Simulation summary

At the HSE06 level, Cu3NbSe4 [I-42m] shows a theoretical energy band gap of 1.54 eV. Experimentally, Cu3NbSe4 (P-43m) has a band gap of 2.13 eV (optical).
At the HSE06 level, calcium metaborate [No. 40] shows a theoretical energy band gap of 8.43 eV.
According to HSE06, Tl2SBr6 [Fm-3m] has a theoretical energy band gap of 1.90 eV.
According to HSE06, LiCrSe2 [No. 164] has a theoretical energy band gap of 1.42 eV.